We ran LDA against the same mixture on Ba2LaAl2NbO9 in #164 (compare: mixture) and found that its LDA decomposition energy (compound minus competing-phase mixture) is 9 meV per atom.
When CrAsS in Pca21 is calculated with DFT (r2SCAN), the net spin moment is 1.00 μ_B/atom.
We ran DFT (r2SCAN) on Fe4Co2B3 in #140 and found that its enthalpy of formation is -0.22 eV atom⁻¹.
We ran DFT (r2SCAN) on SrYbHf2O6 in #26 and found that its theoretical density is 8.99 g/cm3, its ΔE vs. competing phases is 12 meV per atom and its cohesive energy (E_coh) is 6.98 eV atom⁻¹.
When Ca2TiSiO6 in I4/m is calculated with hybrid DFT (HSE06), the theoretical E_g^dir is 4.35 eV, the theoretical density is 4.16 g/cm3 and the ΔE vs. competing phases is 89 meV per atom.
We ran DFT (PBE) on Tm3Co3Ni4B2 in #160 and found that its theoretical density is 10.09 g/cm3, its ΔE vs. competing phases is 5 meV per atom and its Fermi-level density of states is 0.30 per eV per atom.
We ran r2SCAN+U on MgVO3 in #12 and found that its V/N is 12.9 A^3/atom. In experiments on MgVO3 (Cmmm), the volume is 13.88 Å³/atom (diffraction).
When Fe8Co7Rh3 in #127 is calculated with DFT (r2SCAN), the enthalpy of formation is -0.19 eV atom⁻¹.